First-principles data

TlTaS3 (Pnma) | DFT (PBEsol) | theoretical lowest direct band-gap energy E_dir 0.221 eV [observed: band gap = 0.78 eV (chain structure of edge-sharing double octahedra, powder, optical measurement)]
BeZn2S2Se (#156) | HSE06@PBE | theoretical lowest direct band-gap energy E_dir 3.200 eV
titanium(IV) oxide (#137), with the lattice vectors of HfO2 | r2SCANh | theoretical lowest direct band-gap energy E_dir 3.314 eV [observed: unstrained TiO2 (anatase, I41/amd): smallest direct gap = 3.5 eV]
La2SSe2 (P-6m2), +2.4% biaxial strain in the (10-10) plane, other dimensions held | WC | theoretical lowest direct band-gap energy E_dir 1.517 eV
InAgTi2O6 (I-42m) | DFT-LDA | theoretical lowest direct band-gap energy E_dir 1.456 eV
MoSTe (#160), -2.4% biaxial strain parallel to (0001) | r2SCAN+D3(BJ) | theoretical lowest direct band-gap energy E_dir 1.395 eV
InAl2P3 (#36), -0.75% biaxial strain parallel to (001) | DFT (PBE) | theoretical lowest direct band-gap energy E_dir 1.990 eV
PbZnS2 (R-3m), at 4 GPa | HSE06 hybrid DFT | theoretical lowest direct band-gap energy E_dir 1.538 eV
GeSi5C6 (#157), +1% (10-10) biaxial strain, out-of-plane dimension fixed | GFN1-xTB (tight binding) | theoretical lowest direct band-gap energy E_dir 2.796 eV
Ge2ZrHfO6 (#38) | DFT (PBE) | theoretical lowest direct band-gap energy E_dir 3.060 eV
MgZn2O3 (#156), -0.75% biaxial strain parallel to (0001) | HSE06@PBE | theoretical lowest direct band-gap energy E_dir 3.000 eV [observed: MgZn2O3 (alloy, P63mc): band gap = 3.99 eV (film, optical transmission)]
Pb2SeTe (R-3m) | GW (G0W0 from PBE) | theoretical lowest direct band-gap energy E_dir 0.860 eV [observed: PbSe0.5Te0.5 (alloy, Fm-3m): band gap = 0.3 eV (300 K, optical gap)]